First-principles data

According to r2SCAN+rVV10, HoCsTe2 (R-3m) (spin polarization neglected) has a formation energy of -1.7 eV per atom.
When TaN (phase not stated) is measured, the formation enthalpy is -252.4 kJ/mol (298 K). At the r2SCAN+rVV10 level, delta-TaN (Fm-3m) (spin polarization neglected) shows a formation energy of -1.0 eV per atom.
At the r2SCAN level, Hf2CN4 (P-3m1) shows a formation energy of -1.3 eV per atom.
According to r2SCAN, SnLiF5 (C2/c) has a formation energy of -2.9 eV per atom.
At the PBEsol level, AuHf (P4/nmm) shows a formation energy of -0.6 eV per atom.
Experimentally, Ti2N (P42/mnm) has a formation enthalpy of -397.4 kJ/mol (handbook value quoted as experimental). At the r2SCAN+rVV10 level, delta′-Ti2N (spin polarization neglected) shows a formation energy of -1.5 eV per atom.
According to r2SCAN+rVV10, Rh4GeSb3 (Pm) has a formation energy of -0.5 eV per atom.
At the HSEsol level, Hg4RbCs7Ge4Te16 (F222) shows a formation energy of -0.6 eV per atom.